Calculated properties

chalcopyrite ZnSnAs2 by MACE-MPA-0 (machine-learned potential) → volume 26.2 Å³/atom [expt.: volume = 25.04 Å³/atom (diffraction)]
Si7C3 (space group Cm, monoclinic) by PBE+D3 → density of states within about 0.4 eV of the Fermi level 0.199 states/eV per atom
alpha-quartz BeF2(0001) surface (space group P3_121, trigonal), 10.4 Å film by DFT-r2SCAN → electron affinity 2.19 eV
BaAu2PbO4(010) surface (space group C2/m, monoclinic), 7.6 Å film by DFT-PBE → ionization potential 4.81 eV
MoSeTe (space group P-3m1, trigonal), P replacing Se (PSe), 1 in 8 by PET-OMat-S (machine-learned potential) (remark: doubtful: it includes the strain energy of another functional's geometry) → substitution energy 1.01 eV
GaAl5N6 (space group P3m1, trigonal), Sc replacing Al (ScAl) (site 3 of 5), 1 in 20 by HSEsol → theoretical widest gap near the Fermi level 4.744 eV, theoretical gap between filled and empty levels 4.744 eV
In3GaTe2Se2 (space group Cm, monoclinic), isolated sheet, 1 layer by PBE+D3 (remark: doubtful) → electron affinity 4.36 eV
ilmenite-type LiTaO3(11-20) surface (space group R-3, rhombohedral), 10.5 Å film by HSE06@PBE → ionization potential 8.25 eV
CoPtGeSi(100) surface (space group Pmn2_1, orthorhombic), 8.7 Å film by DFT-PBEsol → work function 4.83 eV
SrZn13 (space group Fm-3c), Ga substituting for Zn (12-fold site), 1 in 26 by DFT-PBEsol → lattice constant a 12.07 Å, mean distance from the doped site to its 12 nearest neighbours 2.625 Å, change in volume per atom 0.825 %
GaAl4As3Sb2 (space group Cm, monoclinic), neutral missing Al atom (VAl) (next to 2 As and 2 Sb), 30-atom cell, from the pure elements by DFT-PBEsol → formation energy 2.65 eV
Nb2SeS3Br4 (space group Cm, monoclinic) by r2SCAN+D3(BJ) → formation energy -1.12 eV/atom
delafossite AgAlO2 (space group R-3m, rhombohedral), Mg replacing Al (MgAl), 1 in 7 by MACE-MPA-0 (machine-learned potential) → substitution energy 2.11 eV
tetragonal LaOCl (space group P4/nmm), (100) surface, 10.3 Å film by PBE+D3(BJ) → electron affinity 1.57 eV
NiCu2 (space group I4/mmm, tetragonal) by SevenNet-l3i5 (machine-learned potential) → formation energy -0.01 eV/atom
ordered AlP0.6As0.4(11-20) surface (space group R3m, rhombohedral), 3.9 Å film by DFT-PBE → electron affinity 3.82 eV
NaNO2(010) surface (space group Imm2, orthorhombic), 5.4 Å film by PBEsol+D3(BJ) → ionization potential 6.36 eV
MnNiS2(10-10) surface (space group R-3m, rhombohedral), 3.8 Å film by PET-OMat-S (machine-learned potential) → surface energy 0.14 J/m2
layered LiNbO2(11-20) surface, 7.3 Å film by DFT-PBE → mean distance to the nearest neighbour 1.989 Å, distance between the film's outermost nuclei 5.778 Å, shortest distance between two atoms 1.946 Å
AgAl3 (space group P-6m2), (11-20) surface, 10.1 Å film by DFT-r2SCAN → work function 4.17 eV
tetragonal BiOI, Sn replacing Bi (SnBi), 1 in 8 by PET-OMat-S+D3(BJ) (machine-learned potential) → substitution energy 0.39 eV
NbW3Se8 (space group Pm, monoclinic) by GFN1-xTB (tight binding) (remark: doubtful: it relaxed to a cell whose proportions differ from the given one's by over 8%) → volume 18.4 Å³/atom
YNi2B2C(100) surface (space group I4/mmm, tetragonal), 3.5 Å film by DFT-PBE → work function 4.29 eV
CaZrO3 (space group Imma, orthorhombic) by PBE+U → theoretical band gap 3.53 eV